{"formula": "AgCuMgSiS4", "sg": "I-4", "xc": "r2SCAN50", "theoretical Eg^dir [eV]": 5.498}
{"formula": "stannite-type AZTS", "case": "under 3 GPa pressure", "xc": "vdW-DF2", "remark": "doubtful: the gap is so narrow that the bands may be crossed or inverted", "theoretical Eg^dir [eV]": 0.051}
{"formula": "indium monobromide (InBr)", "sg": "Cmcm", "case": "(010) plane strained biaxially by -1.5%", "xc": "HSEsol", "theoretical Eg^dir [eV]": 1.379, "measured": "unstrained InBr (Cmcm): smallest direct gap = 2.33 eV (2 K, polarised reflection)"}
{"formula": "Nb2SbO7F", "sg": "Cmmm", "case": "+3% biaxial strain in the (001) plane, other dimensions held", "xc": "DFT-LDA", "theoretical Eg^dir [eV]": 1.393}